At the PBE level, Ti<sub>3</sub>CoPd<sub>2</sub>Ge<sub>3</sub> (space group Amm2, no. 38) shows a volume per atom of 15.2 Å³/atom.

According to PBEsol, the (001) surface plane of tetragonal WSi<sub>2</sub> (slab thickness = 7.8 Å) has an average nearest-neighbor distance of 2.551 Å, a film thickness (nucleus to nucleus) of 6.367 Å and a minimum nearest-neighbour distance of 2.550 Å.

At the PBEsol level, SnGe (space group F-43m) shows a D(E) averaged from about 0.4 eV below to about 0.4 eV above E<sub>F</sub> of 0.060 states/eV per atom.

At the PBE level, the (11-20) surface plane of LiCrPBr (space group P3m1, no. 156) (slab thickness = 3.5 Å) shows a magnetic moment per atom of 0.75 Bohr magnetons per atom.

According to PET-OMat-S (machine-learned potential), Li8SbAsV2O12 (space group C2) (remark: not the ground state) has a B<sub>0</sub> of 94 GPa.

According to PBEsol, CoAgCu<sub>2</sub>Al<sub>6</sub> (space group P3m1, no. 156) has a cell length a of 4.138 Å, a lattice parameter c of 10.02 Å, a volumetric mass density of 5.095 g/cm3, an average nearest-neighbor distance of 2.422 Å and a minimum nearest-neighbour distance of 2.348 Å.

At the PBE level, a neutral Al monovacancy in InAlB<sub>2</sub>P<sub>4</sub> (space group R3m, no. 160) (supercell of 32 atoms) shows a D(E) averaged from about 0.4 eV below to about 0.4 eV above E<sub>F</sub> of 0.209 states/eV per atom.

According to HSE06@PBE, the (010) surface plane of AgAlSeTe (space group Cc, no. 9) (slab thickness = 13.2 Å) has an ionization potential of 6.03 eV.

According to PBEsol, NbW3 (space group Cmmm) has a B<sub>0</sub> of 285 GPa.

According to PBEsol, a neutral Mn monovacancy in manganosite (MnO) (supercell of 32 atoms) (remark: not the ground state) has a D(E) averaged from about 0.4 eV below to about 0.4 eV above E<sub>F</sub> of 0.535 states/eV per atom, a spin polarization near the Fermi level of 32.86 %, a total spin moment per cell of 67.19 Bohr magnetons and a largest local spin magnetic moment μ<sub>spin</sub> of 4.156 Bohr magnetons.

At the PBEsol level, the (100) surface plane of CrTaO<sub>4</sub> (space group Pmn2<sub>1</sub>, no. 31) (slab thickness = 6.1 Å) shows an ionization potential of 5.17 eV.

According to r2SCAN, Ta substituting for Mo (next to 6 Mo and 2 W) in WMo4 (space group C2/m) (6.25% Ta) has a cell length a of 13.02 Å, a length of lattice vector b of 4.468 Å, a lattice parameter c of 2.739 Å, an average nearest-neighbor distance at the 8-coordinate dopant site of 2.754 Å and a volume change per atom of 0.549 %.

At the r2SCAN level, a neutral Cl vacancy (site 2 of 3) in Mg2Cl3Br (space group P3m1) (24-atom cell) shows a calculated maximum gap around the Fermi energy of 2.273 eV and a calculated energy of the lowest unoccupied state relative to the highest occupied state of 0.730 eV.

As measured, WS2 (R3m) has an optical gap of 1.95 eV (film, 1 layer, 295 K, micro-photoluminescence peak). According to HSE06, a freestanding sheet of 3R-WS<sub>2</sub> (space group R3m, no. 160) (2-layer) has a calculated bandgap of 1.98 eV.

At the PBEsol level, the (110) surface plane of FeSi-type PtAl (slab thickness = 10.3 Å) shows a surface energy γ of 1.98 J/m².

According to LDA, the (001) surface plane of CoB (space group Pnma, no. 62) (slab thickness = 3.9 Å) has a D(E) averaged from about 0.2 eV below to about 0.2 eV above E<sub>F</sub> of 1.094 states/eV per atom.